Calculated properties

PBE gives Hg2Zn2S3Te (P3m1) (+6.75% shear strain between [1-100] and [0001]) a strain-induced change in total energy of 5.319 meV per atom and a shearing stress of 1.036 GPa.

PBE+D3(BJ) gives InGaAlP3 (Imm2) a hole conductivity effective mass (directional harmonic mean) of 0.236 m₀, an arithmetic mean of the Voigt and Reuss shear moduli of 42.18 GPa, a modulus of elasticity (Hill average) of 107.2 GPa, a Poisson's ratio (Voigt–Reuss–Hill average) of 0.271 and a Vickers hardness predicted by an empirical model of 6.370 GPa.

In experiments on SnO2 (P42/mnm), the volume is 11.91 Å³/atom (diffraction). LDA gives cassiterite (tin dioxide) an average volume per atom of 12 Å3/atom.

rev-vdW-DF2 gives SiSbAsO7 (P63) (at 20 GPa) a me* of 0.44 m₀.

PBE+D3(BJ) predicts that 1T-tin disulfide (+0.8% biaxial strain in the (0001) plane) has a hole conductivity effective mass (directional harmonic mean) of 0.477 m₀, a strain-induced change in total energy of 1.284 meV per atom and a mean in-plane stress σ∥ (positive = tensile) of 1.129 GPa.

HSE06 gives Ti2S2TeSe (P3m1) a theoretical bandgap of 0.0 eV.

PBE+D3(BJ) predicts that WSnS4 (Pmma) (-0.5% uniaxial strain along [010]) has a theoretical bandgap of 0.0 eV.

GW (G0W0 from PBE) gives HfPtS4 (P2/m) (-1.2% biaxial strain in the (100) plane) a theoretical bandgap of 1.4 eV.

revPBE gives Hf3Nb3Al2C4 (P-3m1) (+1.5% uniaxial strain along [0001]) a DOS within ~0.4 eV of EF of 0.313 states/eV per atom.

PET-MAD-S 1.6 (machine-learned potential) gives ZrTaWC3 (P-3m1) (-2.4% uniaxial strain along [1-100], other dimensions held) a strain-induced change in total energy of 10.09 meV per atom and a uniaxial stress (tension positive) of -12.05 GPa.

As measured, unstrained Cu2O (Pn-3m) has a band gap of 2.02 eV. HSE06 gives cuprous oxide (Cu2O) (Pn-3m) (+1.6% biaxial strain in the (110) plane) a theoretical direct gap Eg,dir of 1.872 eV.

r2SCAN+rVV10 predicts that NbWS3Se (P3m1) (remark: doubtful: it includes the strain energy of another functional's geometry) has a formation energy per atom of -1.0 eV per atom.

LDA (VWN) predicts that hexagonal diamond silicon (P63/mmc) (remark: doubtful: it includes the strain energy of another functional's geometry) has an energy relative to the Cmcm phase of -89.31 meV per atom.

r2SCAN gives Mg2Pt (P6222) an average volume per atom of 19 Å3/atom.

When PbSe (Fm-3m) is measured, the shear modulus is 25.3 GPa (rock salt, ultrasonic sound velocity), the Young's modulus is 64.3 GPa (polycrystal, resonant ultrasound spectroscopy), the C11 is 124 GPa (cubic), the C12 is 19.3 GPa (rock salt, 298 K), the C44 is 16 GPa (cubic) and the Poisson's ratio is 0.28. GFN1-xTB (tight binding) gives rock-salt lead selenide (Fm-3m) an arithmetic mean of the Voigt and Reuss shear moduli of 48.84 GPa, a modulus of elasticity (Hill average) of 125.4 GPa, a C11 of 289.7 GPa, a C12 of 0.47 GPa, a C44 of 18.66 GPa and a Poisson's ratio (Voigt–Reuss–Hill average) of 0.284.

PET-MAD-S 1.6 (machine-learned potential) gives SnSi5 (P3m1) (on the lattice of GeSi5) an incompressibility of 109 GPa.